Bi3Te2S (P-3m1, No. 164) | r2SCAN+rVV10 | atomic volume: 32.4 Å^3/atom
Ca4OI6 (P63mc, No. 186) | DFT (r2SCAN) | atomic volume: 32.0 Å^3/atom
CaCd2N2 (P-3m1, No. 164) | DFT (r2SCAN) | atomic volume: 15.4 Å^3/atom
NaZnWN3 (Cmme, No. 67) | DFT (r2SCAN) | atomic volume: 15.9 Å^3/atom
ThOs3Al2 (P6/mmm, No. 191) | DFT (r2SCAN) | atomic volume: 17.5 Å^3/atom
Sr2MgO2F2 (I4/mmm, No. 139) | DFT (r2SCAN) | atomic volume: 13.8 Å^3/atom
Cs2I3Br (C2/m, No. 12) | r2SCAN+rVV10 | atomic volume: 43.6 Å^3/atom
LiLu3O4 (Pm-3m, No. 221) | DFT (r2SCAN) | atomic volume: 11.9 Å^3/atom
InGaHfS5 (P-3m1, No. 164) | r2SCAN+rVV10 | atomic volume: 22.3 Å^3/atom
Sr3InN (Pm-3m, No. 221) | DFT (r2SCAN) | atomic volume: 29.5 Å^3/atom
LiCu3Te2 (R-3m) | DFT (r2SCAN) | atomic volume: 18.6 Å^3/atom
Bi2TeI (R-3m, No. 166) | rev-vdW-DF2 | atomic volume: 37.7 Å^3/atom
LiCaP (Pnma, No. 62) | HSE06+D3 | atomic volume: 17.6 Å^3/atom
Mg3Al2C2 (R-3m) | DFT (r2SCAN) | atomic volume: 15.2 Å^3/atom
CsMgSb (P4/nmm, No. 129) | r2SCAN+rVV10 | atomic volume: 35.7 Å^3/atom
Tl2ThSnTe4 (P2/c, No. 13) | r2SCAN+rVV10 | atomic volume: 35.7 Å^3/atom
Rb2TeI2Cl4 (P-1, No. 2) | r2SCAN+rVV10 | atomic volume: 34.4 Å^3/atom
BaSrS2 (R-3m, No. 166) | hybrid DFT (HSE06) | atomic volume: 30.1 Å^3/atom
BaHgO2 (Pnnm, No. 58) | r2SCAN+rVV10 | atomic volume: 20.5 Å^3/atom; vs measured: BaHgO2 (P6322): volume 20.59 Å³/atom (diffraction)
Ir5Zn2GeB2 (Pmc21, No. 26) | DFT (r2SCAN) | atomic volume: 12.9 Å^3/atom
ScI2 (P-3m1, No. 164) | r2SCAN+rVV10 | atomic volume: 33.1 Å^3/atom
Mo3P2S2 (R3m, No. 160) | DFT (r2SCAN) | atomic volume: 16.5 Å^3/atom
Sc2HfAl2C3O2 (R3m, No. 160) | DFT (r2SCAN) | atomic volume: 11.8 Å^3/atom
BaTeS2 (P-421m, No. 113) | r2SCAN+rVV10 | atomic volume: 26.9 Å^3/atom
SmLuO3 (P63cm, No. 185) | DFT (r2SCAN) | atomic volume: 15.1 Å^3/atom
CaLa5Sn2 (I4/mmm, No. 139) | DFT (r2SCAN) | atomic volume: 32.1 Å^3/atom
CsPt2P2 (I4/mmm, No. 139) | DFT (r2SCAN) | atomic volume: 24.6 Å^3/atom
Y2O2S (P63/mmc, No. 194) | DFT (r2SCAN) | atomic volume: 16.5 Å^3/atom
Li4O(SO4) (F-43m, No. 216) | r2SCAN+rVV10 | atomic volume: 11.7 Å^3/atom
LiScTe2 (P-3m1, No. 164) | r2SCAN+rVV10 | atomic volume: 25.6 Å^3/atom
Cd3Ti4S8Cl6 (P-3) | r2SCAN+D4 | atomic volume: 23.3 Å^3/atom
SrSn2Bi (P4/mmm) | DFT-PBE | atomic volume: 30.5 Å^3/atom